Computed values

InPSSe3 [P1, No. 1] was studied in DFT-PBEsol, where its isotropically averaged refractive index n(λ → ∞) equals 2.755. ordered Sr0.5Ca0.5SnTe1.5S0.5 [Pm, No. 6] was studied in DFT-PBEsol (remark: doubtful), where its isotropically averaged refractive index n(λ → ∞) equals 3.302. TiRhAs [F-43m] was studied in DFT-PBEsol, where its isotropically averaged refractive index n(λ → ∞) equals 4.309 and its birefringence (n_e − n_o) equals 0.000. Within DFT-PBEsol, PdCaAs2O6 [R3, No. 146] (remark: doubtful) is found to have an isotropically averaged refractive index n(λ → ∞) of 2.280. Within DFT-PBEsol, Ga3InSc2N6 [P-3m1, No. 164] is found to have an isotropically averaged refractive index n(λ → ∞) of 3.034. Within DFT-PBEsol, ordered Sc0.5In0.5N [P3m1, No. 156] is found to have an isotropically averaged refractive index n(λ → ∞) of 2.635. Within DFT-PBEsol, MgRbP [P4/nmm, No. 129] is found to have an isotropically averaged refractive index n(λ → ∞) of 2.506. ordered Sc0.25Ga0.25Al0.5N [Cm, No. 8] was studied in DFT-PBEsol, where its isotropically averaged refractive index n(λ → ∞) equals 2.362. ordered Mg0.5Zn0.5Se [R3m, No. 160] was studied in DFT-PBEsol, where its isotropically averaged refractive index n(λ → ∞) equals 2.451. ScSb2O4Cl [P4/mmm, No. 123] was studied in DFT-PBEsol, where its isotropically averaged refractive index n(λ → ∞) equals 2.583. RbY2TlTe4 [P-6m2] was studied in DFT-PBEsol, where its isotropically averaged refractive index n(λ → ∞) equals 2.889. Within DFT-PBEsol, SnGeSi2O8 [Immm] is found to have an isotropically averaged refractive index n(λ → ∞) of 1.999. InGe2NbO8 [I-4m2, No. 119] was studied in DFT-PBEsol, where its isotropically averaged refractive index n(λ → ∞) equals 2.235 and its birefringence (n_e − n_o) equals 0.131. Within DFT-PBEsol, AlLi2O2F [P-3m1, No. 164] is found to have an isotropically averaged refractive index n(λ → ∞) of 1.659 and a birefringence (n_e − n_o) of -0.061. Within DFT-PBEsol, LiGeNO [R3m, No. 160] is found to have an isotropically averaged refractive index n(λ → ∞) of 2.032 and a birefringence (n_e − n_o) of -0.269. LuSi2TaO8 [I-4, No. 82] was studied in DFT-PBEsol, where its isotropically averaged refractive index n(λ → ∞) equals 2.144 and its birefringence (n_e − n_o) equals -0.039. Within DFT-PBEsol, Al2Sr3O6 [I4/mmm, No. 139] is found to have an isotropically averaged refractive index n(λ → ∞) of 1.932 and a birefringence (n_e − n_o) of 0.018. In the lab, Al2Sr3O6 (Pa-3) shows a refractive index of 1.728 (powder, at 589 nm, grain immersion). Within DFT-PBEsol, ordered CsCaAs0.5P0.5 [P4mm, No. 99] is found to have an isotropically averaged refractive index n(λ → ∞) of 2.486. Ta2AlScO8 [Cmmm, No. 65] was studied in DFT-PBEsol, where its isotropically averaged refractive index n(λ → ∞) equals 2.247. zinc-blende AlP [F-43m] (-3% biaxial strain in the (111) plane) was studied in DFT-r2SCAN, where its isotropically averaged refractive index n(λ → ∞) equals 2.709 and its birefringence (n_e − n_o) equals 0.042. Measurements on unstrained AlP (zincblende, F-43m) find a refractive index of 3 (298 K). Within DFT-PBEsol, Al2SrSe4 [I422, No. 97] is found to have an isotropically averaged refractive index n(λ → ∞) of 2.416 and a birefringence (n_e − n_o) of 0.195. Within DFT-PBEsol, CdCs2O2 [I4/mmm, No. 139] is found to have an isotropically averaged refractive index n(λ → ∞) of 1.858. Within SG4, ordered Rb0.5Na0.5NbO3 [Pm, No. 6] is found to have an isotropically averaged refractive index n(λ → ∞) of 2.309. Within DFT-PBEsol, BaSrPBr [R3m] is found to have an isotropically averaged refractive index n(λ → ∞) of 2.411. GaYO2S [P4mm, No. 99] was studied in DFT-PBEsol, where its isotropically averaged refractive index n(λ → ∞) equals 2.260. InB4N5 [Imm2, No. 44] was studied in DFT-PBEsol, where its isotropically averaged refractive index n(λ → ∞) equals 2.382. AlCu2BSe4 [I-4, No. 82] was studied in DFT-PBEsol, where its isotropically averaged refractive index n(λ → ∞) equals 3.011. VCu3S3Se [R3m, No. 160] was studied in DFT-PBEsol, where its isotropically averaged refractive index n(λ → ∞) equals 2.813. Within DFT-PBEsol, CsRbSn2O3 [R-3m] (at 1.5 GPa) (remark: doubtful: two programs disagree under PBEsol) is found to have an isotropically averaged refractive index n(λ → ∞) of 2.310. Within DFT-PBEsol, MgLiRbS2 [I-4m2, No. 119] is found to have an isotropically averaged refractive index n(λ → ∞) of 1.961 and a birefringence (n_e − n_o) of -0.071. Within DFT-PBEsol, Sc2In2AlN5 [R-3m] is found to have an isotropically averaged refractive index n(λ → ∞) of 2.988. Within DFT-PBEsol, ordered GaP0.8As0.2 [Imm2, No. 44] is found to have an isotropically averaged refractive index n(λ → ∞) of 3.346.